- Hf-Rh-In compound Hf₃Rh₄In (space group R3̄m), neutral In vacancy defect, 32-atom supercell, elemental reference states: DFT (PBEsol) defect formation enthalpy ΔHf 2.22 eV
- ZnTe (space group F-43m), Hf substituting for Zn, 1 in 16: HSE06 hybrid DFT computed maximum bandgap in the neighbourhood of the Fermi energy 1.611 eV, computed ε(lowest unoccupied) − ε(highest occupied) 0.492 eV, total spin magnetic moment of the cell 2 μ_B, maximum spin magnetic moment on a single atom 1.091 μ_B; vs experiment: undoped ZnTe (cubic, F-43m): band gap 2.26 eV (300 K)
- La-Zn-Bi compound La₆ZnBi₂ (space group P6̄2m): DFT-LDA average DOS within approximately ±0.2 eV of the Fermi level 1.480 states/eV per atom
- TiCrC (titanium chromium carbide) (space group R3m), (112̄0) facet, 10.3 Å thick layer: HSE06 hybrid DFT average DOS within approximately ±0.2 eV of the Fermi level 0.526 states/eV per atom
- ordered Ga₀.₇Al₀.₃ (space group P1̄), neutral Ga-on-Al antisite (next to 2 Al and 10 Ga), 30-site supercell, μ_Ga at the Ga-rich limit: HSE06 hybrid DFT (remark: doubtful: it includes the strain energy of another functional's geometry) defect formation enthalpy ΔHf 0.25 eV
- molybdenum(VI) oxide-II, Si incorporated on the Mo sublattice, sublattice concentration 1/8: r2SCANh computed maximum bandgap in the neighbourhood of the Fermi energy 2.040 eV, computed ε(lowest unoccupied) − ε(highest occupied) 2.040 eV, total spin magnetic moment of the cell 2 μ_B, maximum spin magnetic moment on a single atom 1.068 μ_B; vs experiment: undoped MoO3 (orthorhombic alpha-MoO3, Pnma): band gap 3.2 eV
- HfTaVC₂ (hafnium tantalum vanadium carbide) (space group R3m): MACE-MPA-0 (machine-learned potential) mean atomic volume 12.6 Å³ per atom
- Ta-Cr-Ru compound Ta₂CrRu (space group Fm3̄m), Mn incorporated on the Ru sublattice, sublattice concentration 1/8: r2SCAN meta-GGA substitutional energy 0.77 eV
- 2H-YCuO₂ (space group P6₃/mmc), Ti incorporated on the Y sublattice, sublattice concentration 1/8: HISS computed ε(lowest unoccupied) − ε(highest occupied) 3.812 eV, total spin magnetic moment of the cell 1 μ_B, maximum spin magnetic moment on a single atom 0.817 μ_B
- stannite Cu₂HgGeS₄, Au incorporated on the Ge sublattice, sublattice concentration 1/4: DFT (PBEsol) computed ε(lowest unoccupied) − ε(highest occupied) 0.000 eV
- V5Cr4Ni (space group P4/mmm), (110) surface, 4.1 Å film: DFT (PBEsol) electron work function 4.70 eV
- UBiTe (uranium bismuth telluride) (space group P4/nmm), (100) facet, 10.9 Å thick layer: PBEsol+D4 (remark: doubtful: it includes the strain energy of another functional's geometry) E_surf 1.07 J/m²
- Ta₂Mo₃C₂N₃ (space group P3m1), Nb incorporated on the Mo sublattice (site 1 of 3), sublattice concentration 1/12: MS-B86bl average DOS within approximately ±0.4 eV of the Fermi level 0.199 states/eV per atom
- InGa₆AlSb₈ (indium gallium aluminum antimonide) (space group P1), neutral In-on-Ga antisite (site 6 of 6), 32-atom host supercell: r2SCAN meta-GGA average nearest-neighbor outward relaxation at the defect site 0.128 Å, maximum host-atom displacement 0.143 Å
- Ba₆SSe₅ (space group C2/m): HSE06 hybrid DFT computed maximum bandgap in the neighbourhood of the Fermi energy 2.855 eV, computed ε(lowest unoccupied) − ε(highest occupied) 2.855 eV
- In-Sn compound In₂Sn₇ (space group P3̄1m), (101̄0) facet, 9.8 Å thick layer: PET-MAD-S 1.6 (machine-learned potential) E_surf 0.33 J/m²
- HfTaSe (hafnium tantalum selenide) (space group P4/nmm), sheet, 2-layer slab: rev-vdW-DF2 average DOS within approximately ±0.2 eV of the Fermi level 0.614 states/eV per atom
- TaW5Mo6 (space group Immm): OFR2 average DOS within approximately ±0.4 eV of the Fermi level 0.483 states/eV per atom
- Mg₇Sc₇P₂Se₁₂ (space group R3), closely spaced impurity pair: r2SCAN meta-GGA average DOS within approximately ±0.4 eV of the Fermi level 0.478 states/eV per atom
- Mg8Ag2In (space group Imm2), Sn substituting for In, 1 in 4: HSE06 hybrid DFT average DOS within approximately ±0.4 eV of the Fermi level 0.287 states/eV per atom
- V-W-Fe compound V₂WFe (space group Fm3̄m), (110) facet, 4.2 Å thick layer: r2SCAN+rVV10 (remark: doubtful: a missing or small moment may come from starting with too little spin, or none) E_surf 3.31 J/m²
- Lu₂ZrO₅ (lutetium zirconium oxide) (space group Cmcm), (001) facet, 10.7 Å thick layer: HSE06 hybrid DFT E_vac − E_VBM 5.55 eV
- WTi2SiC4 (space group P3m1), (11-20) surface, 8.1 Å film: r2SCAN+rVV10+SOC electron work function 4.04 eV
- Cs₄Cu₃NiAs₄ (cesium copper nickel arsenide) (space group P1): r2SCAN meta-GGA computed electronic band gap 0.00 eV
- TaMoNiAl (space group F-43m), (110) surface, 6.5 Å film: MACE-MPA-0 (machine-learned potential) E_surf 1.88 J/m²
- ZrSn₄S₂Se₈ (space group P3m1), neutral Se vacancy defect (site 1 of 8), 45-atom host supercell: r2SCAN+D3(BJ) average nearest-neighbor outward relaxation at the defect site 0.059 Å, maximum host-atom displacement 0.586 Å
- Ru-Al compound Ru₂Al₃ (space group I4/mmm), Pt incorporated on the Al sublattice (next to 6 Al and 8 Ru), sublattice concentration 1/15: r2SCAN meta-GGA lattice parameter along the a axis 3.089 Å, length of lattice vector c 14.29 Å, doped-site bond distance d_avg, averaged over the 14 nearest neighbours 2.802 Å, change in cell volume per atom 0.848 %
- Sr-Zn-Bi compound Sr₆ZnBi₂ (space group P31m), neutral Sr vacancy defect (11-fold site), 27-atom host supercell: optB88-vdW (remark: doubtful: the average over energy may be far from the value at the Fermi level itself, and can even change the other way) average DOS within approximately ±0.4 eV of the Fermi level 0.489 states/eV per atom
- VHfNbC₃ (vanadium hafnium niobium carbide) (space group P3m1), neutral vanadium vacancy defect, 24-atom host supercell: HSE06 hybrid DFT (remark: doubtful: the average over energy may be far from the value at the Fermi level itself, and can even change the other way) average DOS within approximately ±0.4 eV of the Fermi level 0.221 states/eV per atom
- GaAl3P2As2 (space group P3m1), (11-20) surface, 7.9 Å film: r2SCAN+rVV10 EA 3.76 eV
- Ta-Co-Ni-Al compound Ta₈CoNi₃Al₁₂ (space group R3̄m): BEEF-vdW mean atomic volume 14.9 Å³ per atom
- rhombohedral bismuth, Ag substitutional, sublattice concentration 1/32: AM05 (remark: doubtful: it includes the strain energy of another functional's geometry) substitutional energy 1.18 eV